{"compound": "wurtzite cadmium telluride", "method": "Stillinger-Weber (force field)", "mean atomic volume [Å^3/atom]": 34.0, "experimental value": "CdTe (F-43m): volume 34.01 Å³/atom (diffraction)"}